DFT results

Ag1 As1 Ge1 in P4$_2$/mmc by PET-OMAD-S (machine-learned potential) → incompressibility 67 GPa
C5 Ta3 W1 Zr1 in Cm by r²SCAN → electronic density of states near the Fermi level (within about 0.2 eV) 0.318 states/eV per atom
titanium dioxide in P3$_2$21, on the lattice of GeO2 by mBJ → computed minimum direct energy gap 4.612 eV [measured: unstrained TiO2 (anatase, I41/amd): smallest direct gap 3.98 eV (experiment quoted from earlier work)]
W2MoSi6 in C222 by GGA-PBE → mean atomic volume 13.6 Å³/atom
Li2 N2 O3 S3 in C2, +1% uniaxial strain along [100] by PBE+D3 → electron band mass 1.28 m0
sodium metasilicate in Cmc2$_1$, -1.2% biaxial strain in the (010) plane by GGA-PBEsol → longest center-to-vertex distance in the Si coordination polyhedron 1.690 Å, perpendicular strain ε$_⊥$ along the (010) normal 0.991 %
Hg3 Pt3 Sn2 in Pm by PET-OMat-S (machine-learned potential) → incompressibility 78 GPa
CaCd2As2 in P-3m1, +3% biaxial strain in the (0001) plane by WC → mean atomic volume 24.5 Å³/atom [measured: unstrained CaCd2As2 (P-3m1): volume 23.99 Å³/atom (diffraction)]
Mn3 Sn1 in P6$_3$/mmc, +0.5% biaxial strain in the (0001) plane by GGA-PBE (remark: doubtful) → electronic density of states near the Fermi level (within about 0.2 eV) 0.796 states/eV per atom, spin polarization ratio near the Fermi energy -9.75 %
roquesite (copper indium sulfide) by AM05 → mean atomic volume 20.9 Å³/atom [measured: volume 21.22 Å³/atom (diffraction)]
Sn2HfSiO8 in P2 by GGA-PBEsol → heat of formation -2.35 eV per atom
Al1 B1 N2 in P3m1 by GGA-PBEsol → electron band mass 0.49 m0
Ga1 In3 S1 Se3 in P3m1, -1.5% biaxial strain in the (0001) plane by PBE+D3(BJ) → electron band mass 0.11 m0
Cl6 Mn1 Ni2, 2D sheet by GGA-PBEsol → heat of formation -0.78 eV per atom
PtNiGe in I-4m2, -2.25% biaxial strain in the (001) plane, other dimensions held by GGA-PBE → electronic density of states near the Fermi level (within about 0.2 eV) 0.314 states/eV per atom, average electron speed at the Fermi level 8.594 10⁵ m/s, energy relative to the unstrained structure 19.27 meV/atom, average in-plane stress (tensile positive) -9.134 GPa
Hg1 Se2 Te2 Zn3 in Pmm2, +1% biaxial strain in the (001) plane by HSE06@PBE → computed minimum direct energy gap 1.105 eV
C1 N1 Nb2 in P4/mmm by PET-OMat-S (machine-learned potential) → mean atomic volume 11.2 Å³/atom
molybdenum disulfide, 2D sheet by r²SCAN → EA 4.39 eV
Al1 In1 P1 Sb1 in P3m1 by MACE-MPA-0 (machine-learned potential) → lowest q = 0 optical phonon frequency ν$_{opt}$ (minus sign if imaginary) 66.56 1/cm
CaF2-type Si$_2$Ni by GGA-PBEsol → theoretical density 4.870 g/cm^3, average distance from each atom to its closest neighbor 2.334 Å, lattice parameter along the a axis 5.391 Å, mean bond length between the Si site and its 4 nearest neighbours 2.334 Å [measured: density 4.859 g/cm³ (C1, X-ray), a = 5.406 Å (cubic Fm-3m, diffraction)]
Cr1 Mn1 Te2 in Imm2 by r²SCAN → net magnetization 2.07 Bohr magnetons per atom
ScFeBC in P4mm by GGA-PBEsol → mean atomic volume 10.6 Å³/atom
O6 Sc1 Sr2 Ta1 in P4/mmm by GGA-PBE → heat of formation -3.15 eV per atom
Al5 Nb1 in P6$_3$22, -1.6% uniaxial strain along [0001] by GGA-PBE → energy relative to the unstrained structure 1.333 meV/atom, σ$_{uniaxial}$ (tensile > 0) -2.002 GPa
ZrTiV4Si12 in P2, +1.5% shear strain between [100] and [010] by r²SCAN → electronic density of states near the Fermi level (within about 0.4 eV) 0.335 states/eV per atom, energy relative to the unstrained structure 1.170 meV/atom, shear stress τ 1.874 GPa
Fe1 La2 Na1 O6 in R$\bar{3}$ by LAK → electron band mass 1.96 m0
CuCdO2 in P3m1 by LDA → theoretical density 6.706 g/cm^3, average distance from each atom to its closest neighbor 1.978 Å, lattice parameter along the a axis 3.269 Å, lattice parameter c 5.565 Å
VSSe, sheet, -0.5% biaxial strain in its plane by PET-OMat-S (machine-learned potential) → lowest q = 0 optical phonon frequency ν$_{opt}$ (minus sign if imaginary) 155.3 1/cm
ordered W$_{0.5}$Mo$_{0.5}$S$_2$ in Pm, +2.25% biaxial strain in the (001) plane, other dimensions held by PBE+D3(BJ) → lowest q = 0 optical phonon frequency ν$_{opt}$ (minus sign if imaginary) 141.4 1/cm, mean high-frequency relative permittivity 12.61, direction-averaged n(0) 3.550
Li16 Nb1 O1 P8 Ta1 in R3, +0.5% biaxial strain in the (0001) plane by PET-OMat-S (machine-learned potential) → energy relative to the unstrained structure 0.201 meV/atom, average in-plane stress (tensile positive) 0.400 GPa
Hg1 Pb1 S1 Se1 in R3m by HSE06@PBE → computed minimum direct energy gap 1.211 eV
B1 Nb1 Si1 Zr1 in R3m, on the lattice of ZrNbCSi by GGA-PBE → electronic density of states near the Fermi level (within about 0.2 eV) 0.373 states/eV per atom, average electron speed at the Fermi level 4.247 10⁵ m/s